Calculated properties

compound; symmetry; system; theory; remark; result; measured
Sc₃Te₂S₂; C2/m; (001) surface plane; r2SCAN+rVV10; -; surface energy γ 0.48 J m⁻²; -
Hf2ZrGaN; Cmcm; (130) surface; r2SCAN meta-GGA; -; WF 3.89 eV; -
Pr₂CuFeO₆; P2₁/c; -; Boltzmann equation in r2SCAN+U; without scattering by spins; "maximum-to-minimum directional phonon thermal conductivity ratio at 300 K from r²SCAN+U 1.32; lowest directional κ_L at 300 K (r²SCAN+U) 4.41 W m⁻¹ K⁻¹; r2SCAN+U BTE lattice thermal conductivity κ_lat at 300 K, averaged over x, y and z 5.17 W m⁻¹ K⁻¹"; -
MgCdGe2P4; I-4; -; AMSET without the carriers' screening of phonons (r2SCAN's bands fitted to HSE06's, with spin-orbit coupling); -; "AMSET-calculated electron mobility μ_e at 900 K 51 cm²/Vs; n-type Seebeck coefficient S (10¹⁹ cm⁻³, 900 K, AMSET) -476 μV K⁻¹; AMSET-calculated n-type mobility at 900 K along the axis with the second-highest mobility 50 cm²/Vs; 1/τ_POP (electrons, pure crystal, 900 K) 66.0 per ps; fraction of electron scattering due to polar phonons in the pure crystal at 900 K 88 %; electron conductivity σ_n at 900 K (10¹⁹ electrons/cm³, AMSET) 62 S/cm"; -
SrGa₂Te₄; Cccm; -; r2SCAN meta-GGA; -; calculated band-gap energy 0.76 eV; SrGa2Te4 (I4/mcm): band gap = 0.93 eV (powder, 295 K, diffuse reflectance)
MgCd₃Se₄; I-42m; temperature: 300; Boltzmann equation in the hybrid HSE06; -; "orientation-averaged phonon thermal conductivity at 300 K calculated with the HSE06 hybrid functional 5.97 W m⁻¹ K⁻¹; lattice thermal conductivity along the least conductive direction at 300 K (BTE, HSE06) 5.92 W m⁻¹ K⁻¹; ratio of largest to smallest principal lattice thermal conductivity at 300 K from the phonon Boltzmann equation at the HSE06 level 1.01; HSE06 mean relative line width of the phonon modes at 300 K from the Peierls-Boltzmann equation 1.50 %; κ_C/(κ_P + κ_C) at 300 K (phonon BTE, HSE06) 2.00 %"; -
Tl₂Cu₂SnTe₄; Fmm2; -; r2SCAN+rVV10; -; calculated band-gap energy 0.24 eV; -
Mo3Pd; Pm-3n; -; r2SCAN meta-GGA; -; formation energy 0.11 eV/atom; -
KZn(SO₄)F; C2/c; -; HSE06 hybrid DFT; -; calculated band-gap energy 6.25 eV; -
K2InSb; Pbcm; -; r2SCAN meta-GGA; -; "density ρ 3.66 g cm⁻³; formation energy with respect to competing phases 14 meV/atom; cohesive energy 2.18 eV/atom; density of states at the Fermi level 0.07 per eV per atom"; -
La₅GeTe₄; I4/m; -; r2SCAN+rVV10; -; formation energy -1.73 eV/atom; -
PdSeS; P2₁2₁2₁; (001) surface plane; r2SCAN+rVV10; -; IP 5.05 eV; -
FeRh₄Si₂; R-3m; -; r2SCAN meta-GGA; -; "⟨ε_2^inter⟩ (λ = 800–2500 nm) 28.8; ⟨σ_abs⟩/V over the 700–1350 nm band for a small sphere in H₂O 4.6 μm² per μm³; ⟨σ_abs⟩/V over the 400–700 nm band for a small sphere in H₂O 13.1 μm² per μm³"; -
CaMg₂H₆; P4/mmm; -; r2SCAN+rVV10; -; calculated Kane energy E_P of the lowest direct interband transition 0.76 eV; -
LaCd₂; P6/mmm; -; r2SCAN meta-GGA; -; average volume per atom 26.9 Å^3/atom; -
SbSe2; C2/m; -; r2SCAN+rVV10; -; "density ρ 5.64 g cm⁻³; formation energy with respect to competing phases -2 meV/atom; cohesive energy 2.98 eV/atom"; -
Mn₄FeAl₅; P4/mmm; -; r2SCAN+DMFT at 600 K with a fixed double counting, paramagnetic, with an assumed rate for phonons; -; "dc resistivity ρ at T = 600 K (DMFT) 139 uOhm cm; thermopower at 600 K from DMFT 0.5 μV K⁻¹"; -
RbNaCrO₄; P31c; (0001) surface plane, no spin; r2SCAN meta-GGA; may be polar; surface energy γ 0.39 J m⁻²; -
chalcopyrite silver gallium selenide; -; -; strained cells' stresses (r2SCAN); -; longitudinal modulus used as AMSET input 81 GPa; -
ZrPt₂Cu; P4/mmm; -; r2SCAN meta-GGA; -; average volume per atom 15.7 Å^3/atom; -
Sc₃P₂S; Immm; (103) surface plane; r2SCAN meta-GGA; -; WF 3.40 eV; -
thallium hexafluoroarsenate; R-3; -; r2SCAN+rVV10; -; average volume per atom 14.5 Å^3/atom; -
Sc2Rh6B; Fm-3m; -; r2SCAN meta-GGA; -; "300 K resistivity of 8-nm-wide square nanowires from r2SCAN, corrected for spin-orbit interaction where applicable 22.7 uOhm cm; τ_Drude (300 K, r2SCAN, SOC-corrected where applicable) 14.8 fs; phonon-limited resistivity at 77 K from the Ziman formula (r2SCAN, including any spin-orbit correction) 1.64 uOhm cm; Drude plasma energy at the r2SCAN level, with any correction for the spin-orbit interaction 5.29 eV; relative increase in electron-phonon resistivity with temperature at 300 K in r²SCAN (spin-orbit correction included, if any) 0.371 % per K; maximum-to-minimum directional resistivity ratio from r2SCAN with any spin-orbit coupling correction 1.00"; -
Mg3In2S6; R3; -; GGA-PBEsol; -; net spin moment 0.00 μ_B/atom; -